First-principles data

Compound, Symmetry, System, Method, Remark, Largest spin moment on one atom [μB], observed
KMnCl3, P-1, -, r2SCAN, -, 4.380, "KMnCl3 (orthorhombic, Pnma): ordered moment 3.78 μB (for Mn, 1.4 K)"
trirutile NiTa2O6, -, -, HSEsol, -, 1.750, "ordered moment 1.6 μB (for Ni, 1.5 K, neutron powder diffraction)"
wolframite-type MgWO4, "P2/c, no. 13", "Re substituting for W, 1/4 substitution", rev-vdW-DF2, "doubtful: differences from other cells or methods may come from unequal k-meshes, smearings or other settings", 0.655, -
Fe2HfF8(110) surface, "I-42m, no. 121", 3.5 Å thick, SOGGA, -, 3.633, -
MgV2ZrO6, "R3, no. 146", -, mTASK, -, 2.029, -
Rb2NiCl5, "I4mm, no. 107", -, WC, -, 0.648, -
Ca2MnO4, -, "(010) film, about 14 Å thick (on the ordered crystal's own axes), with Pb for the outermost Ca", PBEsol, -, 2.572, -
TiFe2Si(110) surface, "Fm-3m, no. 225", 4.0 Å thick, LDA, -, 0.894, -
α-TiCl3, "R-3, no. 148", -, r²SCAN+rVV10, -, 0.891, -
VRe2O8, "P-3m1, no. 164", -, r²SCAN+rVV10, -, 2.188, -
Eu2PBr(10-10) surface, "R-3m, no. 166", 7.3 Å thick, HSEsol, -, 6.989, -
MgVSiO5, "Cc, no. 9", -, SCAN, -, 1.003, -